DFT-HSE06 predicts that AgLiO$_{4}$Sr$_{2}$ (space group No. 123) has a calculated band gap of 2.2 eV.
DFT-HSE06 predicts that AuBa$_{2}$O$_{6}$Sc (space group No. 225) has a calculated band gap of 3.0 eV.
DFT-HSE06 predicts that CaPu$_{2}$Se$_{4}$ (space group No. 122) has a calculated band gap of 2.1 eV.
DFT-HSE06 predicts that Ba$_{2}$KO$_{10}$Ta$_{3}$ (space group No. 123) has a calculated band gap of 3.5 eV. Experiment gives Ba2KO10Ta3 (phase not stated) a band gap of 3.5 eV (powder).
DFT-HSE06 predicts that Na$_{6}$P$_{4}$S$_{16}$Sr$_{3}$ (space group No. 160) has a calculated band gap of 3.5 eV.
r²SCAN+rVV10 predicts that As$_{2}$Ba$_{2}$Se$_{5}$ (space group No. 46) has a calculated band gap of 1.2 eV. Experimentally, As2Ba2Se5 (monoclinic As2Ba2Se5 type, P21) has a band gap of 1.45 eV (powder, diffuse reflectance).
DFT-HSE06 gives GaO$_{5}$PaSr (space group No. 15) a calculated band gap of 5.4 eV.
r²SCAN+rVV10 gives I$_{2}$Se$_{2}$Sr$_{3}$ (space group No. 12) a calculated band gap of 3.1 eV.
DFT-r2SCAN predicts that Ni$_{2}$Pt$_{3}$Ta$_{3}$ (space group No. 71) has a calculated band gap of 0.0 eV.
r²SCAN+rVV10 predicts that Nb2NiTe5 (space group Cmcm) has a calculated band gap of 0.0 eV.
DFT-r2SCAN predicts that orthorhombic NdPrLa2O4Se3 (space group Amm2, orthorhombic) (remark: 4f levels left out) has a calculated band gap of 1.9 eV.
DFT-r2SCAN predicts that Ca$_{2}$Rh$_{3}$Zn (space group No. 166) has a calculated band gap of 0.0 eV.
DFT-r2SCAN predicts that AlFeMnS$_{4}$ (space group No. 91) has a calculated band gap of 0.1 eV.
r²SCAN+rVV10 predicts that AlRb$_{6}$Sb$_{3}$ (space group No. 11) has a calculated band gap of 0.7 eV.
r²SCAN+rVV10 predicts that S$_{4}$SbTa (space group No. 10) has a calculated band gap of 0.0 eV.
DFT-HSE06 predicts that Ni$_{2}$O$_{6}$PdTi (space group No. 146) has a calculated band gap of 2.1 eV.
DFT-r2SCAN gives AgAu$_{6}$Sn$_{2}$ (space group No. 12) a calculated band gap of 0.0 eV.
DFT-HSE06 predicts that copper germanium sulphide (Cu$_{2}$GeS$_{3}$) (space group No. 44) has a calculated band gap of 0.7 eV. Experimentally, Cu2GeS3 (Cc) has a band gap of 1.65 eV (powder, 295 K, quantum-efficiency edge).
DFT-r2SCAN predicts that YMg3Pt2 (space group Pmc21) has a calculated band gap of 0.0 eV.
DFT-HSE06 gives Bi$_{4}$S$_{5}$Se (space group No. 12) a calculated band gap of 1.0 eV.
DFT-HSE06 gives F$_{6}$FeY (space group No. 225) a calculated band gap of 5.7 eV.
DFT-HSE06 predicts that Ag$_{3}$Al$_{2}$InSe$_{6}$ (space group No. 82) has a calculated band gap of 1.8 eV.
DFT-HSE06 gives BaNbO$_{6}$Te (space group No. 163) a calculated band gap of 0.0 eV.
DFT-HSE06 gives KEu4F10 (space group I4/m) a calculated band gap of 0.0 eV.
GW (G0W0 from r²SCAN) gives Sr2ZrO4 (space group Pbam) a calculated band gap of 5.7 eV.
DFT-HSE06 predicts that Cl$_{8}$Cu$_{2}$PdTl (space group No. 2) has a calculated band gap of 0.9 eV.
r²SCAN+rVV10 gives C28H36N2 (space group P-1) a calculated band gap of 4.4 eV.
DFT-HSE06 predicts that FrBiS2 (space group R-3m) has a calculated band gap of 1.9 eV.
DFT-r2SCAN predicts that Ca$_{2}$LaNaS$_{4}$ (space group No. 10) has a calculated band gap of 2.0 eV.
DFT-r2SCAN predicts that Bi$_{2}$Pt$_{3}$Te$_{2}$ (space group No. 12) has a calculated band gap of 0.0 eV.
DFT-HSE06 gives AgBaFPo (space group No. 129) a calculated band gap of 1.7 eV.
DFT-r2SCAN predicts that TiV (space group P21/m) has a calculated band gap of 0.0 eV.